First-principles data

crystal, space group, case, functional, remark, highest zone-center phonon [cm-1], measured
InN, F-43m, -0.8% biaxial strain in the (001) plane, PET-MAD-S 1.6 (machine-learned potential), without LO-TO splitting, 469, "InN (F-43m): highest zone-centre phonon = 457 cm⁻¹ (film, Raman scattering)"
W2MoS6, P3m1, +3% (0001) biaxial strain, rVV10, without LO-TO splitting, 429, -
Ni7Ge2Si2, P3m1, -, SevenNet-l3i5 (machine-learned potential), without LO-TO splitting, 381, -
smithsonite (ZnCO3), R-3c, +0.8% biaxial strain in the (0001) plane, PBEsol, without LO-TO splitting, 1394, "unstrained ZnCO3 (R-3c): highest zone-centre phonon = 1408 cm⁻¹ (powder, Raman)"
Fe5CuSe6, R-3, -, MACE-MPA-0 (machine-learned potential), without LO-TO splitting, 161, -
ordered Hg0.5Zn0.5Te, R3m, +3.6% (11-20) biaxial strain, Stillinger-Weber (force field), without LO-TO splitting, 256, -
hexagonal close-packed iridium, -, -, revPBE, without LO-TO splitting, 197, -
wurtzite magnesium telluride, P63mc, -, PBEsol, without LO-TO splitting, 260, -